DFT results

formula  symmetry  case  theory  remark  result  measured
Li2TaNbS6  R-3  -1.5% uniaxial strain along [0001]  PW91  -  DOS near EF (about ±0.2 eV) 0.051 states/eV per atom  -
rutile VO2  -  -  PBEsol  -  DOS near EF (about ±0.2 eV) 0.522 states/eV per atom; spin polarization near the Fermi level 93.33 %; highest spin moment of any atom 1.047 μ_B  -
GeHfO4  P-3m1  P3m1 order with 25% unlike pairs  SevenNet-0 (machine-learned potential)  -  atomic volume 25 A^3/atom  GeHfO4 (I41/a): volume = 10.34 Å³/atom (diffraction)
beta-Ag3VO4  -  -  PBE  -  calculated energy band gap 0.6 eV  -
CoAg  R-3m  spins alternating (11-20) planes  PBEsol  -  DOS near EF (about ±0.4 eV) 1.532 states/eV per atom; highest spin moment of any atom 1.439 μ_B; ΔE vs. the FM-initialized calculation 177.8 meV per Co atom  -
Hf2GeSiO8  Cmm2  +3.6% shear strain between [001] and [100]  PBEsol  -  hole effective mass mh* harmonically averaged over directions 2.047 m0; strain energy 4.971 meV per atom; τ 4.208 GPa  -
Hf3Zr2O10  R-3m  +4.5% biaxial strain in the (10-10) plane  PET-OMat-S (machine-learned potential)  -  strain energy 42.41 meV per atom; mean in-plane stress σ∥ (positive = tensile) 12.91 GPa  -
Mg2CdZn3Se6  P3m1  -  PBEsol  -  conduction-band effective mass 0.11 m0  -
TaW3  Ama2  +0.75% uniaxial strain along [001]  PET-OMat-S (machine-learned potential)  -  atomic volume 17 A^3/atom  -
Sn3GeSi2N8  Pm  -1% uniaxial strain along [001]  PBE  -  calculated minimum direct energy gap 1.076 eV  -
NaInSe2  R-3m  -  PBEsol  -  unit-cell edge length a 3.971 Å; c 20.90 Å; density ρ 5.163 g/cc; average nearest-neighbor distance 2.822 Å  a = 3.972, c = 20.89 Å (diffraction)
FeCoNiAl  P4mm  +1.5% shear strain between [100] and [001]  PBEsol  -  average nearest-neighbor distance 2.419 Å; shortest Ni nearest-neighbour distance 2.444 Å; longest center-to-vertex distance in the Ni coordination polyhedron 2.867 Å  -
Pb3Hf3Al2C2  P-4m2  -  PET-OMat-S (machine-learned potential)  -  ΔHf 0.3 eV/atom  -
GeGa2Te4  I-4m2  -  PET-OMat-S (machine-learned potential)  without LO-TO splitting  highest-frequency Γ mode without LO–TO splitting 196 1/cm  -
BAlAsSb  P3m1  at 4 GPa  PBE  -  DOS near EF (about ±0.4 eV) 0.072 states/eV per atom  -
Hf3SnO8  P-1  -  MACE-MPA-0 (machine-learned potential)  -  atomic volume 14 A^3/atom  -